BaYLiSe3 [P21/m] / LDA / conduction-band effective mass: 0.42 m₀
FeGa [Pm-3m] / r2SCAN / E_form: 0.09 eV/atom
LiTiPtGa [P4/nmm] / PET-OMAD-S (machine-learned potential) / volume per atom: 14.7 Å^3/atom
TaVSi₂As₂ [P4mm] / r2SCAN+SOC / calculated VBM–CBM gap: 0.00 eV
Ca2TaTiO6 [R3] / MACE-MPA-0 (machine-learned potential) (remark: without LO-TO splitting) / highest phonon wavenumber at q = 0 (without LO–TO splitting): 690 1/cm
HfZrSnSe₆ [P3m1], at 1.5 gigapascals / SCAN / calculated VBM–CBM gap: 0.00 eV
Ti₃Au₃Zn₃Al₂Ga [P1̄], P1̄ ordering, 44% unlike pairs / PET-OMAD-S (machine-learned potential) / relative energy taking the P1̄ atomic ordering with 67% unlike-species pairs as zero: -2.005 meV/atom
La2CuO4 [Cmce], +1% biaxial strain in the (001) plane / r2SCAN / volume per atom: 13.7 Å^3/atom [observed: unstrained La2CuO4 (Cmce): volume 13.58 Å³/atom (diffraction)]
Au2InSb [P-1] / optB88-vdW (remark: doubtful: it includes the strain energy of another functional's geometry) / ΔE relative to the Pm configuration: 1.339 meV/atom
Mo₃Co₂Ni [P6̄m2], keeping the Mo₃Ru₂Ni lattice / vdW-DF-cx / net magnetic moment μ: 0.19 μB per atom
YbOCl [R-3m] / MACE-MPA-0+D3(BJ) (machine-learned potential) / volume per atom: 20.8 Å^3/atom
NaFeAlH₆ [P312], under biaxial strain of -0.75% in the (0001) plane / GLLB-SC (remark: doubtful) / directionally averaged hole effective mass (harmonic mean): 6.900 m₀
SnPd₃Te₆ [R3m] / r2SCAN / DOS within ~0.2 eV of E_F: 0.461 states/eV per atom
C₈H₂₀Cu₂I₂N₄S₄ [P1̄], at 2 gigapascals / HSE06+D3 / d_max from Cu to its first coordination shell: 2.281 angstrom / (V − V_0)/V_0: -11.21 %
CdHg₃Pb₂Si₂P₈ [C2] / PET-OMAD-S (machine-learned potential) / bulk modulus B: 66 GPa
SrPbSnO₄ [Cmcm] / r2SCAN / calculated lowest direct bandgap: 3.453 eV